NaZn2AlS4 (sodium zinc aluminum sulfide) in I-42m, no. 121 by HSE06 → calculated E_g 3.6 eV
InGaS3 (indium gallium sulfide) in P63/mmc, no. 194 by r²SCAN → calculated E_g 0.3 eV [observed: InGaS3 (P61): band gap 2.73 eV (imaging spectroscopic ellipsometry)]
AlB2PAs2 in Imm2, no. 44, under 5 GPa by r²SCAN → calculated E_g 0.8 eV
Y-Pd-Al compound YPd2Al3 in P6/mmm, no. 191, under biaxial strain of -1.5% in the (10-10) plane by HISS → calculated E_g 0.0 eV
Ti2NbV3N6 in R3 by PBEsol → calculated E_g 0.0 eV
zirconium orthosilicate in F-43m, no. 216, with the lattice vectors of TiSiO4 by v2-sregTM → calculated E_g 4.9 eV [observed: unstrained ZrSiO4 (body-centred tetragonal, I41/amd): band gap 6.5 eV (approximate)]
BaMgAsCl in P4/nmm, no. 129 by HSE06 → calculated E_g 2.2 eV
CaAl2C2 (calcium aluminum carbide) in P-3m1, no. 164 by DD-r²SCANH → calculated E_g 1.8 eV
K2CdFCl3 in Immm, no. 71 by HSE06 → calculated E_g 5.0 eV
Ni-Ag-In compound NiAg3In2 in P-3m1, no. 164 by HISS → calculated E_g 0.0 eV
TiIr in Cmmm, -0.75% biaxial strain in the (001) plane by PBEsol → calculated E_g 0.0 eV [observed: unstrained TiIr (phase not stated): band gap 0 eV (a metal, no gap)]
CsLi2BiBr6 (cesium lithium bismuth bromide) in R-3, no. 148, +1% biaxial (10-10) strain at constant perpendicular cell length by HSE03 → calculated E_g 4.0 eV
Au-Zn compound Au3Zn2 in Immm, no. 71 by HSE12 → calculated E_g 0.0 eV
Pb2Ti3O8 (lead titanium oxide) in C2/m, no. 12, under biaxial strain of +0.5% in the (010) plane by SCAN0 → calculated E_g 4.0 eV
Ti2TaS5Se in P3m1, no. 156 by MS1 → calculated E_g 0.0 eV
AlSiCN in P3m1, no. 156, uniaxially strained by -1.6% along [11-20] by HSE06 → calculated E_g 4.3 eV
magnesium selenide in P4/nmm, no. 129 by DD-r²SCANH → calculated E_g 3.7 eV [observed: MgSe (zinc blende, F-43m): band gap 4.05 eV (300 K)]
Ti2TaW5 in C2/m, +3% biaxial strain in the (001) plane by PBEsol → calculated E_g 0.0 eV
AgCuAlGaTe4 in I-4, no. 82 by HSE06 → calculated E_g 1.0 eV
MgAl2Se4 (magnesium aluminum selenide) in I-42m, no. 121 by evGW0@r²SCAN → calculated E_g 3.8 eV
Mn-Co-Pt-Au compound MnCoPtAu in Pmmm, no. 47 by PBEsol (remark: not the ground state) → calculated E_g 0.0 eV
Sr-Pd-Al compound SrPdAl3 in I4mm, no. 107, applied [001]–[110] shear of +3.38% by PBEsol → calculated E_g 0.0 eV
Nb-Al compound Nb2Al in I4/mcm, no. 140 by mBEEF → calculated E_g 0.0 eV [observed: Nb2Al (P42/mnm): band gap 0 eV (a metal, no gap)]
cubic gallium(III) arsenide, applied [001]–[110] shear of +4.5% by r²SCAN → calculated E_g 0.8 eV [observed: unstrained GaAs (cubic, F-43m): band gap 1.35 eV]